Calculated properties

1. Al2SiO5 (Cmcm): PBEsol+D3 (remark: doubtful: it includes the strain energy of another functional's geometry) total-energy difference E − E_Pnnm 53.76 meV per atom
2. H2Mg4O5 (P-3m1, trigonal), [1-100] axis strained uniaxially by +1.5%: PET-OMAD-S+D3(BJ) (machine-learned potential) atomic volume 8.4 A^3/atom
3. C2HfN2W3 (Pmm2, orthorhombic): PET-OMat-S (machine-learned potential) lowest zone-center optical phonon frequency (negative if imaginary) -129.7 cm⁻¹
4. Ba2SrSn3O9 (P4/mmm): r²SCAN theoretical density 6.863 g cm⁻³, mean NN distance 2.219 angstrom, length of lattice vector a 4.113 angstrom, unit-cell parameter c 12.34 angstrom, average Sn-site bond length (6 nearest neighbors) 2.056 angstrom
5. MoN2Zr (Pnnm, orthorhombic), constrained to the MoRuN2 lattice: r²SCAN mean density of states in a window of roughly ±0.2 eV centred on EF 0.365 states/eV per atom
6. CuRuTi2 (P4mm, tetragonal): PET-OMat-S (machine-learned potential) lowest zone-center optical phonon frequency (negative if imaginary) 141.3 cm⁻¹
7. rutile molybdenum dioxide, P = 5 GPa, rutile-type initial structure: PBE length of lattice vector a 4.629 angstrom, unit-cell parameter c 3.184 angstrom, theoretical density 6.228 g cm⁻³, mean NN distance 1.996 angstrom, minimum distance from Mo to any other atom 1.996 angstrom [measured: MoO2 (P42/mnm) at ambient pressure: a = 4.847, c = 2.814 Å (diffraction); MoO2 (monoclinic, P21/c) at ambient pressure: density 6.34 g/cm³]
8. IrMoO5 (Amm2, orthorhombic), -0.8% isotropic strain within the (001) plane: PET-OMat-S (machine-learned potential) atomic volume 13.2 A^3/atom
9. SSeTeZn3 (Cm, monoclinic), [010] axis strained uniaxially by -1.6%: MACE-MPA-0 (machine-learned potential) atomic volume 24.1 A^3/atom
10. MoS2SnTe2 (P-6m2, hexagonal), at a pressure of 4.5 GPa: rev-vdW-DF2 volume change -7.988 %
11. Al2Ga2O8Si (Cm, monoclinic): mBJ electron effective mass 0.44 m₀
12. BaSrDyTaO6 (F-43m): PBE calculated band gap Eg 0.00 eV
13. PbF2 (P212121), +6.75% shear strain between [100] and [010]: PBEsol electron effective mass 0.77 m₀
14. N2NbTi (P-6m2, hexagonal): LDA (VWN) calculated band gap Eg 0.00 eV
15. CaNi2O4 (I4_1/a, tetragonal), +3.6% isotropic strain within the (001) plane: PBEsol net spin moment 0.29 μ_B/atom
16. CHf2N2Ti (Imm2, orthorhombic): LDA mean density of states in a window of roughly ±0.2 eV centred on EF 0.321 states/eV per atom